Computed values

monoclinic CrAgTe4 [P2/m, No. 10] by r2SCAN (remark: not the ground state) -> magnetic moment 0.48 μB per atom
monoclinic CsGaSe2 [C2/c, No. 15] by PBEsol -> direction-averaged hole mass m_h (harmonic mean) 1.253 mₑ, shear modulus (VRH average) 6.87 GPa, modulus of elasticity (Hill average) 17.64 GPa, Voigt-Reuss-Hill Poisson ratio ν_VRH 0.284, speed of sound (longitudinal, polycrystalline) 2.249 km s⁻¹
trigonal HfZr3C2As2 [P3m1, No. 156] by r2SCAN -> theoretical density 7.955 g/cm³, mean nearest-neighbor separation 2.456 Å, lattice constant a 3.481 Å, length of lattice vector c 12.46 Å, mean bond length between the Zr site and its 3 nearest neighbours 2.377 Å
Cu2HgSnS2Se2 [C2] by PBEsol -> lowest optical phonon frequency at Γ (imaginary shown as negative) 40.27 cm-1
CuPdAs [P4/nmm] by PBEsol (remark: without LO-TO splitting) -> highest phonon wavenumber at q = 0 (without LO–TO splitting) 202 cm-1
BaAg2SiSe4 [I-42m] by HSE06 -> lowest optical phonon frequency at Γ (imaginary shown as negative) 17.40 cm-1
Pd6FeCoAg4 [I4/mmm] by rVV10 (remark: not the ground state) -> DOS within ~0.4 eV of E_F 0.674 states/eV per atom, spin polarization near E_F -43.14 %, maximum local spin moment 3.079 μB
rhombohedral ordered Ga0.25Al0.75N [R3m, No. 160] by vdW-DF3-opt1 -> cell volume per atom 10.8 Å3/atom
B19 TiAu, (001) plane strained biaxially by +0.5% by HSE06 -> spin polarization near E_F -20.07 %, maximum local spin moment 1.118 μB, E_strain 0.672 meV per atom, average in-plane stress (tensile positive) 1.085 GPa [lab value: TiAu (Pmma): ordered moment 0.15 μB (for Ti, at 2 K, by neutron diffraction, on a polycrystal)]
monoclinic In3GaAlP5 [Cm, No. 8] by HSE06 (remark: doubtful: it includes the strain energy of another functional's geometry) -> energy relative to the composition-weighted average of Ga4AlP5 and In4AlP5 in their Imm2 forms 7.598 meV per atom
orthorhombic ordered Si0.5Ge0.5 [Pmma, No. 51] by r2SCAN -> lattice constant a 3.922 Å, length of lattice vector b 3.927 Å, length of lattice vector c 5.541 Å, theoretical density 3.920 g/cm³, mean nearest-neighbor separation 2.385 Å, shortest Ge–neighbor distance in the first coordination shell 2.401 Å
rhombohedral Sr2PtCu [R3m, No. 160] by optB88-vdW -> heat of formation -0.55 eV atom⁻¹
tetragonal MoGeSi [I4mm, No. 107] by PBEsol -> cell volume per atom 14.0 Å3/atom
orthorhombic InGa3P2Bi2 [Amm2, No. 38] by GAM -> cell volume per atom 29.4 Å3/atom
tetragonal Y2ZrP3 [I4/mmm, No. 139], (001) plane strained biaxially by -1% by r2SCAN -> out-of-plane strain ε_⊥ for the (001) orientation 0.254 %
monoclinic ScAg3As2O8 [C2/m, No. 12], at a pressure of 8 GPa by HSE06 -> cell volume per atom 12.6 Å3/atom
orthorhombic Ba2CdO3 [Immm, No. 71] by PBEsol -> lowest optical phonon frequency at Γ (imaginary shown as negative) -133.3 cm-1, mean high-frequency relative permittivity 5.017, orientationally averaged refractive index in the long-wavelength limit 2.240
rhombohedral BiGaO3 [R-3, No. 148] by rVV10 (remark: doubtful: it relaxed to a cell whose proportions differ from the given one's by over 8%; without LO-TO splitting) -> highest phonon wavenumber at q = 0 (without LO–TO splitting) 635 cm-1
tetragonal HfRh6Ga [P4/mmm, No. 123] by rev-vdW-DF2 -> cell volume per atom 14.6 Å3/atom
rhombohedral ordered Mg0.2Cd0.8Se [R3m, No. 160], (0001) plane strained biaxially by +1.2% by LDA (remark: doubtful: the cell isn't fully relaxed) -> cell volume per atom 27.6 Å3/atom
Ba3In2O6 [I4/mmm], +1% biaxial strain in the (110) plane by r2SCAN -> out-of-plane strain ε_⊥ for the (110) orientation -0.592 %
ScZrV2P2 [I4mm] by r2SCAN (remark: without LO-TO splitting) -> highest phonon wavenumber at q = 0 (without LO–TO splitting) 374 cm-1
tetragonal Al5N4As [I-4m2, No. 119] by HSE06 -> DOS within ~0.2 eV of E_F 0.087 states/eV per atom
tetragonal Ba2Cu2MnO2Se2 [I4/mmm, No. 139] by SCAN+rVV10 -> DOS within ~0.2 eV of E_F 0.097 states/eV per atom, spin polarization near E_F -37.19 %, maximum local spin moment 4.411 μB